Simulation summary

* ordered Zr0.75Ti0.25Fe2 (#160): r2SCAN magnetic moment per atom 1.17 μ_B/atom
* MnCo5Al2 (#139): r2SCAN formation energy -0.29 eV atom⁻¹
* ε-CoSi: r2SCAN+rVV10 D_calc 6.90 g/cm3, energy above the lowest-energy combination of other phases -111 meV/atom, cohesive energy (E_coh) 5.41 eV atom⁻¹, total density of states (TDOS) at EF 0.14 per eV per atom [measured: density = 6.506 g/cm³ (FeSi type)]
* Mg8Al15OsO32 (#166): r2SCAN (remark: the magnetic order is undecided) magnetic moment per atom 0.02 μ_B/atom
* YWN2 (#2), (02-1) slab: r2SCAN surface energy σ 1.13 J m⁻²
* FeIrSb4C6O6F26 (#1): r2SCAN+rVV10 (remark: the magnetic order is undecided) magnetic moment per atom 0.11 μ_B/atom
* Nb3Ge2 (#127): r2SCAN E_surf for the lowest-energy termination of the most easily formed face 1.24 J m⁻², WF of the most easily formed facet in its most stable termination 4.75 eV
* orthorhombic LiMgN: HSE06 calculated Eg (direct) 3.48 eV [measured: LiMgN (alloy, Fm-3m): band gap = 3.3 eV]
* LiPd2Ag (I4/mmm), (112) surface: r2SCAN work function φ 4.34 eV
* Rb4ZrSe4 (P42/nmc): r2SCAN+rVV10 D_calc 3.65 g/cm3, energy above the lowest-energy combination of other phases -29 meV/atom, cohesive energy (E_coh) 3.74 eV atom⁻¹
* Ba2LaTaO6 (C2/m): G0W0 from r2SCAN (with r2SCAN's spin-orbit coupling added) calculated Eg^dir (G0W0+SOC) 5.68 eV, calculated offset of the smallest direct gap above the band gap in G0W0 with SOC 0.11 eV
* Si2Te (#63): r2SCAN bulk modulus B 29 GPa
* Cu4Zn3Ga2 (#166): r2SCAN+rVV10, for its lowest face surface energy 1.38 J m⁻², work function Φ 4.60 eV
* BaVN2 (P4/nmm): r2SCAN D_calc 5.82 g/cm3, energy above the lowest-energy combination of other phases 152 meV/atom
* NbO2 (#14): r2SCAN D_calc 5.90 g/cm3, energy above the lowest-energy combination of other phases -22 meV/atom, cohesive energy (E_coh) 6.83 eV atom⁻¹ [measured: NbO2 (tetragonal, I41/a): density = 5.9 g/cm³ (theoretical density), cohesive energy = 6.9272 eV per atom (0 K)]
* TiGa2 (#141), (114) slab: r2SCAN work function φ 4.38 eV